Q: What does DFT-r2SCAN give for K₄CdP₂ [R3̄m, no. 166] (under uniaxial strain of +1.6% in the [112̄0] direction) (remark: without LO-TO splitting)?
A: The top zone-centre optical mode is 345 cm^-1.
Measurements on unstrained K4CdP2 (R-3m) find a highest zone-centre phonon of 355 cm⁻¹ (powder, far-infrared absorption).

Task: estimate the PET-OMAD-S (machine-learned potential) result for wurtzite indium(III) nitride [P6₃mc, no. 186] (under biaxial strain of +1.5% in the (0001) plane) (remark: without LO-TO splitting).
Answer: top zone-centre optical mode 537 cm^-1
Measurements on InN (F-43m) find a highest zone-centre phonon of 457 cm⁻¹ (film, Raman scattering).

Task: estimate the PET-OMat-S (machine-learned potential) result for BaPtBi [P2₁3, no. 198] (remark: without LO-TO splitting).
Answer: top zone-centre optical mode 142 cm^-1

Q: What does rVV10 give for Ga₂AlB₂N₅ [Imm2, no. 44] (under biaxial strain of -2.4% in the (001) plane) (remark: without LO-TO splitting)?
A: The top zone-centre optical mode is 1000 cm^-1.

Q: What does PET-OMat-S (machine-learned potential) give for ordered Sc₀.₇₅Ga₀.₂₅N [P4/mmm, no. 123] (remark: without LO-TO splitting)?
A: The top zone-centre optical mode is 659 cm^-1.

Q: What does DFT-r2SCAN give for ordered Ge₀.₂₅Si₀.₇₅ [R3m, no. 160] (under biaxial strain of -1% in the (0001) plane) (remark: without LO-TO splitting)?
A: The top zone-centre optical mode is 510 cm^-1.
As measured, Ge0.25Si0.75 (diamond-type random alloy, Fd-3m) has a highest zone-centre phonon of 502 cm⁻¹ (film, 300 K, Raman scattering).

Q: What does CHGNet 0.3.0 (machine-learned potential) give for VTaO₄ [Cmc2₁, no. 36] (remark: without LO-TO splitting)?
A: The top zone-centre optical mode is 921 cm^-1.

Q: What does vdW-DF2 give for zirconium ditelluride (ZrTe₂) [P3̄m1, no. 164] (remark: without LO-TO splitting)?
A: The top zone-centre optical mode is 184 cm^-1.

Task: estimate the PET-OMAD-S (machine-learned potential) result for Cu2PbPAs [P4mm] (remark: without LO-TO splitting).
Answer: top zone-centre optical mode 249 cm^-1

Q: What does SevenNet-l3i5 (machine-learned potential) give for K₅CuSe₃ [P6̄2m, no. 189] (remark: without LO-TO splitting)?
A: The top zone-centre optical mode is 179 cm^-1.

Q: What does SevenNet-0+D3(BJ) (machine-learned potential) give for GeHfO₄ [P6₃mc, no. 186] (remark: without LO-TO splitting)?
A: The top zone-centre optical mode is 1023 cm^-1.

Task: estimate the DFT-PBE result for ordered CsSnCl₁.₅I₁.₅ [P4̄m2, no. 115] (remark: without LO-TO splitting).
Answer: top zone-centre optical mode 169 cm^-1

Q: What does SevenNet-0 (machine-learned potential) give for LiAgCl2 [R-3m] (remark: without LO-TO splitting)?
A: The top zone-centre optical mode is 304 cm^-1.

Task: estimate the SevenNet-l3i5 (machine-learned potential) result for LaHo₃N₄ [Pm3̄m, no. 221] (remark: without LO-TO splitting).
Answer: top zone-centre optical mode 420 cm^-1

Q: What does DFT-PBEsol give for LiFeP [P4/nmm] (remark: without LO-TO splitting)?
A: The top zone-centre optical mode is 424 cm^-1.

Task: estimate the MACE-MPA-0+D3(BJ) (machine-learned potential) result for AuCl [P63mc] (remark: without LO-TO splitting).
Answer: top zone-centre optical mode 304 cm^-1

Q: What does MACE-MPA-0 (machine-learned potential) give for ordered Hf₀.₂₅Zr₀.₂₅Ti₀.₅N [Pmm2, no. 25] (remark: without LO-TO splitting)?
A: The top zone-centre optical mode is 599 cm^-1.

Task: estimate the PET-OMat-S (machine-learned potential) result for NiCu₂Al [R3̄m, no. 166] (remark: without LO-TO splitting).
Answer: top zone-centre optical mode 333 cm^-1

Q: What does PET-OMat-S (machine-learned potential) give for LiCo₂O₄ [Imma, no. 74] (remark: not the ground state; without LO-TO splitting)?
A: The top zone-centre optical mode is 560 cm^-1.

Q: What does PBE+D3(BJ) give for Al2Se2ClBr [Pmm2] (+2.4% biaxial strain in the (001) plane, other dimensions held) (remark: without LO-TO splitting)?
A: The top zone-centre optical mode is 371 cm^-1.

Task: estimate the SevenNet-l3i5 (machine-learned potential) result for TiHfCO [R3m, no. 160] (remark: without LO-TO splitting).
Answer: top zone-centre optical mode 636 cm^-1

Q: What does DFT-PBEsol give for a two-dimensional (2D) nanosheet of ordered GaTe₀.₅Se₀.₅ (remark: without LO-TO splitting)?
A: The top zone-centre optical mode is 291 cm^-1.

Q: What does DFT-PBEsol give for BaTiO3 [Amm2] (+1.5% uniaxial strain along [001]) (remark: without LO-TO splitting)?
A: The top zone-centre optical mode is 538 cm^-1.
In the lab, unstrained BaTiO3 (Amm2) shows a highest zone-centre phonon of 532 cm⁻¹ (Raman scattering).

Q: What does MACE-MPA-0 (machine-learned potential) give for ZrMoN₂ [P6̄m2, no. 187] (remark: without LO-TO splitting)?
A: The top zone-centre optical mode is 471 cm^-1.

Q: What does vdW-DF-C09 give for PbCdSSe [R3m] (at 4 GPa) (remark: without LO-TO splitting)?
A: The top zone-centre optical mode is 227 cm^-1.

Task: estimate the DFT-PBE result for rock-salt tin(II) telluride [Fm3̄m, no. 225] (+2.25% equibiaxial strain in (0001), other strain components zero) (remark: without LO-TO splitting).
Answer: top zone-centre optical mode 62 cm^-1
In experiments on unstrained SnTe (rock salt, Fm-3m), the zone-centre TO phonon is 3.2 meV (4 K).

Q: What does DFT-PBEsol give for a sheet of GeSSe (+2% biaxial strain in its plane) (remark: without LO-TO splitting)?
A: The top zone-centre optical mode is 364 cm^-1.

Task: estimate the DFT-PBEsol result for Ca₂ScNbO₆ [Pmm2, no. 25] (remark: without LO-TO splitting).
Answer: top zone-centre optical mode 794 cm^-1

Q: What does PET-MAD-S 1.6+D3(BJ) (machine-learned potential) give for PbZnSiSe₄ [I4̄, no. 82] (remark: without LO-TO splitting)?
A: The top zone-centre optical mode is 414 cm^-1.

Q: What does DFT-PBEsol give for sodium arsenide (Na₃As) [Fm3̄m, no. 225] (under uniaxial strain of -1.5% in the [110] direction) (remark: without LO-TO splitting)?
A: The top zone-centre optical mode is 184 cm^-1.

Task: estimate the PET-MAD-S 1.6 (machine-learned potential) result for Zr₂N₂O [I4/mmm, no. 139] (at 1.5 GPa) (remark: without LO-TO splitting).
Answer: top zone-centre optical mode 746 cm^-1

Task: estimate the DFT (LDA) result for BC₂As [Pmm2, no. 25] (remark: without LO-TO splitting).
Answer: top zone-centre optical mode 984 cm^-1